DFT results

At the optB88-vdW level, intermetallic HfPtGa (space group #194) (remark: without LO-TO splitting) shows a maximum zone-center phonon frequency (no LO-TO splitting) of 238 cm^-1. According to PBEsol, LiCuAl2S4 (lithium copper aluminum sulfide) (space group #82) (constrained to the LiCuAl2Se4 lattice) (remark: without LO-TO splitting) has a maximum zone-center phonon frequency (no LO-TO splitting) of 368 cm^-1. When SiO2 (rutile (stishovite), P42/mnm) is measured, the highest zone-centre phonon is 967 cm⁻¹ (Raman scattering). According to PBEsol, SiO2 (space group #9) (remark: without LO-TO splitting) has a maximum zone-center phonon frequency (no LO-TO splitting) of 1231 cm^-1. According to PET-OMat-S (machine-learned potential), Sr2CdPSb (space group Cmc21) (on the lattice of Sr2CdAsSb) (remark: without LO-TO splitting) has a maximum zone-center phonon frequency (no LO-TO splitting) of 212 cm^-1. At the MACE-MPA-0 (machine-learned potential) level, CaAgGa2Ge (calcium silver gallium germanide) (space group #107) (remark: without LO-TO splitting) shows a maximum zone-center phonon frequency (no LO-TO splitting) of 204 cm^-1. As measured, unstrained Bi2Se3 (R-3m) has a highest zone-centre phonon of 172.5 cm⁻¹ (Raman). At the rVV10 level, rhombohedral Bi2Se3 (space group #166) (uniaxial [0001] strain of -4.5%, laterally clamped) (remark: without LO-TO splitting) shows a maximum zone-center phonon frequency (no LO-TO splitting) of 174 cm^-1. At the CHGNet 0.3.0 (machine-learned potential) level, intermetallic Pt3Al (space group #221) (+1.6% biaxial strain parallel to (110), zero out-of-plane strain) (remark: without LO-TO splitting) shows a maximum zone-center phonon frequency (no LO-TO splitting) of 217 cm^-1. According to rVV10, SnSiSSe3 (space group #156) (constrained to the SnGeSSe3 lattice) (remark: without LO-TO splitting) has a maximum zone-center phonon frequency (no LO-TO splitting) of 390 cm^-1. According to r2SCAN+D3(BJ), V2CSe2 (space group R-3m) (on the lattice of Nb2CSe2) (remark: without LO-TO splitting) has a maximum zone-center phonon frequency (no LO-TO splitting) of 502 cm^-1. According to r2SCAN, Cs4Au2SbP (space group #38) (remark: without LO-TO splitting) has a maximum zone-center phonon frequency (no LO-TO splitting) of 300 cm^-1. According to HSE12, KNa2As (potassium sodium arsenide) (space group #225) (remark: without LO-TO splitting) has a maximum zone-center phonon frequency (no LO-TO splitting) of 167 cm^-1. At the PET-OMat-S+D3(BJ) (machine-learned potential) level, PtSeSO8 (space group Cm) (-1.6% biaxial strain in the (010) plane) (remark: without LO-TO splitting) shows a maximum zone-center phonon frequency (no LO-TO splitting) of 1272 cm^-1.